When perovskite SrTiO3:Zr (7 Zr_Ti per 8 f.u.) (one quasi-random supercell, stress: none, space group: P-1, pseudocubic axes: a ≤ b ≤ c) is calculated with PBEsol (remark: not checked against measurements), the a is 4.060 Å, the unit cell parameter b is 4.067 Å, the lattice constant c is 4.070 Å, the V_f.u. is 67.20 Å³, the mean metal–anion–metal bridging angle between octahedra is 156.6 degrees and the largest departure of a unit-cell angle from 90° is 0.4 degrees. We ran RPBE on rescaled r2SCAN geometries on a free-standing 1.11 nm thick (100) film of W (Im-3m) (7 atomic layers, 300 K, current along [011]) (remark: not checked against measurements; the relaxation wasn't fully converged; functionals differ widely on its moments) and found that its G_ball/W is 13.3 G₀/nm, its ballistic conductance per unit cross-sectional area is 0.919 ×10¹⁵ S/m², its ballistic conductance per unit area relative to bulk is 1.12 and its conductivity relative to bulk at the same constant relaxation time is 0.533. When an isolated pair of neutral K and Ni atoms (lowest electronic state found, head-on collision, by centre-of-mass energy) is calculated with scalar-relativistic Hartree-Fock (remark: not checked against measurements), the distance of closest approach r_0 at E = 3000 eV is 0.335 Å. We ran HSE06 on Al on Ti's site next to a vacancy of O in rutile TiO2 (P42/mnm) (charge +2, spin 1/2, about C1 symmetry, nucleus: Ti with 6 O at 1.86 to 2.08 Å, 4.31 Å from the atom with the most spin) and found that its principal value of A(⁴⁷Ti) with the smallest magnitude is -1.02 MHz, its ⁴⁷Ti hyperfine matrix eigenvalue with the second-largest absolute value is -1.07 MHz, its ⁴⁷Ti hyperfine matrix eigenvalue with the largest absolute value is -1.72 MHz and its core correction A_1c to the isotropic ⁴⁷Ti HFCC is 0.05 MHz. We ran ωB97M-V/SMD//B3LYP-D4 on the aqueous-phase P-O bond-breaking reaction between the OH⁻ anion and PH(O)(OCH2CH3)-OCH2CH3 (3 additional explicit water molecules, 1 M etchant, associative mechanism) (remark: this method missed its lab check) and found that its ΔG‡(25 °C, largest rise from reactants or any earlier minimum) is 66.4 kJ mol⁻¹, its decadic logarithm of the Eyring–Polanyi rate per bond in s⁻¹ at 25 °C with etchant at 1 mol dm⁻³ is 1.2 and its log_10 of the second-order transition-state theory rate constant per bond in M⁻¹ s⁻¹ (25 °C, dilute limit) is 1.2. We ran RPBE//r2SCAN+rVV10 on the reaction Al(OCH3)2* + F* + CH3OH(g) → Al(OCH3)3* + HF(g) at a top Al atom (originally bonded to 4 F and 2 O) on amorphous-phase AlOF (rebuilt surface structure, A_cell = 1.39 nm²) (remark: not checked against measurements; one site of one small amorphous model) and found that its ligand-uptake reaction energy is 0.71 eV. When the gas-phase DEA reaction IrO2I2 + e⁻ → IrOI2⁻ + O is calculated with ωB97M-V//ωB97X-D3(BJ) (remark: not checked against measurements; unsure, as CCSD(T) disagrees), the thermochemical threshold E_th(0 K) is 0.20 eV. We ran r2SCAN + Boltzmann transport on O-terminated fcc Ir(111) (ordered 1×1 adlayer, θ = 1 ML) ((1×1) slab) (remark: this method missed its lab check; the layer's order was imposed; the layer has no moiré or disorder to scatter from) and found that its drift-momentum loss fraction 1 − p on electron scattering (specular = 0) is 0.495 and its resistivity increase due to surface scattering times film thickness, per surface, for thick films is 2.90 μΩ cm nm. When the clean Ta-terminated θ-TaN(0001) surface with an adsorbed Mo_6 cluster (most stable 3D or vertical isomer) is calculated with PBEsol, the closest Mo···Mo contact within the cluster is 2.31 Å, the nearest-neighbor distance to a surface Ta atom is 2.55 Å, the net Bader charge of the cluster is -1.32 e, the sum of the Hirshfeld spin moments of the cluster atoms is 0.0 μB and the metal–support adhesion energy of the whole cluster, with the free cluster held in its adsorbed shape (positive if bound) is 20.89 eV. We ran r2SCAN+rVV10 on the reaction N-MoCl4* + NH3 → N-MoCl3(NH2)* + HCl (co-reactant's ligand exchange; following N-H* + MoCl5 → N-MoCl4* + HCl; the grafted Mo is bonded to one N of the surface; one surface proton has also moved) on β-Si3N4(0001) with 6.0 NH2 and 6.0 NH per nm² (1.50 nm² cell) (remark: this method missed its lab check on barriers) and found that its surface reaction barrier from the adsorbed reactant, E_act is 1.37 eV and its ΔE_TS with reactants at infinite separation as reference is 0.46 eV. We ran DD-r2SCAN on a vacancy of Al in α-Al2O3 (R-3c) (net spin 3 μB at charge 0 and 2 μB at charge -1) (remark: the spin is unsure) and found that its (0/-) thermodynamic transition level above the valence band edge is 2.60 eV and its (0/-) thermodynamic transition level below the conduction band edge is 7.55 eV. When N_O in amorphous In-Ga-Zn-O (In:Ga:Zn = 1:3:2) (O site with bonds of 1.85 Å to Ga, 2.06 and 2.12 Å to In and 2.47 Å to Zn before substitution) is calculated with HSE06 (remark: a learned potential made the glass; not checked against measurements, and a related check on crystals missed; one site in one model), the (+/-) thermodynamic transition level above the valence band edge is 1.57 eV. Experimentally, InTe (Fm-3m) has a = 6.154 Å. We ran r²SCAN on rock-salt indium monotelluride (remark: without dispersion, so weakly bound layers or chains may lie too far apart) and found that its a is 6.233 Å. When a C atom (bonded to H and 2 C, and to Ti of the surface; C-C 1.48 Å, C-surface Ti 2.26 Å) of intact adsorbed pyridine on TiN(100) (clean surface) (surface coverage 0.86 nm⁻²) is calculated with RPBE ΔSCF on r2SCAN+rVV10 geometries (remark: its lab check passed, but had no case like this), the C 1s core-electron binding energy (CEBE) from E_F on a scale anchored to one measured line is 283.85 eV. When NiO⁺ formation from gas-phase NiOBr (e⁻ + NiOBr → NiO⁺ + Br + 2e⁻) is calculated with B2GP-PLYP-D3(BJ)//ωB97X-D3(BJ) (remark: not checked against measurements), the thermochemical threshold E_th(0 K) is 11.58 eV. When N trapped at a vacancy of Al in IrAl (Pm-3m) (N next to 3 Al and 2 Ir, including the vacancy's formation, N taken from N2 gas, removed Al referred to the pure element) is calculated with PBEsol on rescaled r2SCAN geometries (remark: not checked against measurements; the real crystal is probably full of vacancies, unlike this ideal one), the dissolution energy neglecting zero-point vibrations is 4.40 eV and the solution energy including r2SCAN zero-point energy is 4.44 eV.